Simulation summary

Within Stillinger-Weber (force field), Cd6ZnS7 (R3m) is found to have a VRH shear modulus G of 41.22 GPa, an E_Hill of 102.5 GPa, an elastic constant C11 of 125.5 GPa, an elastic constant C12 of 38.41 GPa, an elastic constant C13 of 35.40 GPa and an elastic constant C33 of 128.5 GPa.
La2Ni3Ga (P-6m2) was studied in DFT-r2SCAN, where its E_f equals -0.39 eV per atom.
Within Stillinger-Weber (force field), Cd3ZnSTe3 (R3m) is found to have a lowest q = 0 optical phonon frequency ν_opt (minus sign if imaginary) of 37.88 cm^-1.
AgNCO (Cmcm) ((010) biaxial strain, ε = +1.6%) was studied in MACE-MPA-0+D3(BJ) (machine-learned potential), where its strain energy equals 0.714 meV per atom and its average in-plane stress (σ_xx + σ_yy)/2 (tensile > 0) equals 0.441 GPa.
Within PET-OMat-S (machine-learned potential), HfNb2RuN4 (P3m1) is found to have a lowest q = 0 optical phonon frequency ν_opt (minus sign if imaginary) of -147.9 cm^-1.
epsilon-InSe was studied in vdW-DF3-opt2 (remark: doubtful: the gap is so narrow that the bands may be crossed or inverted), where its calculated minimum direct band gap equals 0.131 eV. Measurements on it find a band gap of 1.31 eV (4 K, near-band-edge photoluminescence peak).
Zn2Ga2S5 (P-3m1) was studied in r2SCAN+D3(BJ), where its atomic volume equals 19.1 Å^3/atom.
Within WC, CaAuSi3 (I4mm) (keeping the CaCuSi3 lattice) is found to have a density of states N(E) averaged over approximately E_F ± 0.2 eV of 0.239 states/eV per atom.
Within DFT-PBEsol, AlIn3PAsSb2 (Cm) is found to have an E_f of -0.14 eV per atom.
Within DFT-PBEsol, YZrIr2Al (I-4m2) is found to have an atomic volume of 19.5 Å^3/atom.
Be2Ge2P3Sb (C2) was studied in PBEsol+D3(BJ), where its calculated E_gap equals 0.43 eV.
PbReF6 (R-3) was studied in DFT-PBEsol, where its atomic volume equals 18.2 Å^3/atom.
Within PET-OMat-S (machine-learned potential), Rb2PdH2 (I4/mmm) is found to have an atomic volume of 24.5 Å^3/atom.
Within DFT-HSE06, In2Al2PAs3 (P3m1) is found to have an atomic volume of 24.9 Å^3/atom.
Within DFT-r2SCAN, Sc2S (P63mc) is found to have an atomic volume of 20.7 Å^3/atom.
Within PBEsol+SOC, Nb2Tl (I4/mmm) (remark: without LO-TO splitting) is found to have a highest Γ-point phonon frequency of 182 cm^-1.
PbSn4O9 (C2) was studied in DFT-r2SCAN (remark: without LO-TO splitting), where its highest Γ-point phonon frequency equals 823 cm^-1.
Within PBE0, Be6ZnS2Se5 (R3m) is found to have an atomic volume of 17.1 Å^3/atom.
Within DFT-r2SCAN, CaMnF6 (R-3) (-4.5% [0001] uniaxial strain, lateral dimensions fixed) is found to have a max. atomic spin moment m_s of 2.564 Bohr magnetons, a strain energy of 4.954 meV per atom and a uniaxial stress (tension positive) of -2.647 GPa.
Ba3SSe2 (P-3m1) was studied in MACE-MPA-0+D3(BJ) (machine-learned potential), where its atomic volume equals 34.9 Å^3/atom.
Within rigid-ion Morse (force field), ZrGeO4 (C2221) is found to have a VRH shear modulus G of 16.27 GPa, an E_Hill of 46.32 GPa, a Poisson's ratio from the Hill-averaged bulk and shear moduli of 0.424, a longitudinal sound velocity v_l (polycrystalline) of 7.201 km/s, a shear sound speed (polycrystalline) of 2.620 km/s and an elastic-constant Debye temperature T_D of 296.7 K.
Ti3Ru4Pt (Pmmm) was studied in MACE-MPA-0 (machine-learned potential), where its E_f equals -0.56 eV per atom.
ScInS3 (Cmc21) was studied in r2SCAN+D3(BJ), where its lowest q = 0 optical phonon frequency ν_opt (minus sign if imaginary) equals 46.14 cm^-1.
InAlSe3 (R3c) was studied in DFT (LDA) (remark: doubtful: the gap is so narrow that the bands may be inverted), where its m_e* equals 0.05 m₀.
Within DFT-HSE06, Na2AgCl3 (Immm) (+1% biaxial strain in the (001) plane) (remark: without LO-TO splitting) is found to have a highest Γ-point phonon frequency of 168 cm^-1.
Within MACE-MPA-0 (machine-learned potential), chalcopyrite ZnGeP2 (I-42d) ((001) biaxial strain, ε = +1.2%) is found to have a strain energy of 1.644 meV per atom and an average in-plane stress (σ_xx + σ_yy)/2 (tensile > 0) of 1.060 GPa.
Na3LiO2 (P-4m2) was studied in DFT-HSE06, where its atomic volume equals 12.6 Å^3/atom.
Within PET-MAD-S 1.6 (machine-learned potential), LiAsF6 (C2/m) is found to have a lowest q = 0 optical phonon frequency ν_opt (minus sign if imaginary) of -54.85 cm^-1.
Within HSE12s, SrSc2O4 (Pnma) is found to have a calculated E_gap of 5.52 eV.
Within r2SCAN+SOC, ordered In0.4Ga0.6N (I-4m2) (remark: doubtful: it includes the strain energy of another functional's geometry) is found to have an E_f of -0.37 eV per atom.
Within DFT-r2SCAN, In2GeBr2I2 (C2/m) (remark: doubtful: it relaxed to a cell whose proportions differ from the given one's by over 8%) is found to have an atomic volume of 35.1 Å^3/atom.
Within revPBE0, KTlS (P21/m) is found to have a calculated E_gap of 2.94 eV.